Calculated properties

Task: estimate the r²SCAN result for Ag2CoSc3 (space group Cmmm) (+2.4% biaxial strain in (001), no Poisson relaxation) (remark: doubtful).
Answer: energy relative to the unstrained cell 13.51 meV/atom

Q: What does OFR2 give for Al4Co3 (space group I4/mmm) (biaxial ε∥ = +1.5%, (001) plane)?
A: The net magnetic moment is 0.40 μB/atom.

Task: estimate the HSE result for Br6CsSbSn (space group P312).
Answer: calculated band gap 3.25 eV

Q: What does r²SCAN give for MoReS2Te2 (space group Imm2)?
A: The lattice constant a is 7.025 Å, the lattice constant b is 7.350 Å, the lattice constant c is 10.31 Å, the density is 7.505 g/cm³, the mean distance to the nearest neighbour is 2.494 Å and the shortest distance from Te to its first shell of neighbours is 2.794 Å.

Q: What does MVS give for CrPd9Ag2 (space group P4/mmm) (no spin)?
A: The density of states within about 0.4 eV of the Fermi level is 1.273 states/eV per atom.

Q: What does rSCAN give for O6Pb2SnTi (space group P4/mmm) (remark: doubtful)?
A: The mean electron effective mass is 0.76 m_e.

Q: What does optB88-vdW give for KRbSe2O8F2 (space group P1) (-2% biaxial strain in the (010) plane)?
A: The calculated smallest direct gap is 2.890 eV.

Task: estimate the r²SCAN result for GdScSi (space group I4/mmm) (+3% biaxial strain in the (001) plane).
Answer: density of states within about 0.2 eV of the Fermi level 0.440 states/eV per atom, spin polarisation near the Fermi level 65.73 % and largest spin moment on one atom 7.015 μB

Q: What does mBEEF give for Hg2STe3Zn2 (space group R3m) (remark: doubtful: it includes the strain energy of another functional's geometry)?
A: The formation energy is -0.37 eV/atom.

Task: estimate the GGA-PBEsol result for AsBa2SbZn (space group Cmc21).
Answer: formation energy -0.90 eV/atom

Task: estimate the GGA-PBEsol result for InBi (space group C2/m).
Answer: volume 29.0 Å³/atom
As measured, InBi (P4/nmm) has a volume of 29.88 Å³/atom (diffraction).

Q: What does PET-OMAD-S (machine-learned potential) give for As2Bi2Hf3Ti (space group P3m1)?
A: The volume is 21.3 Å³/atom.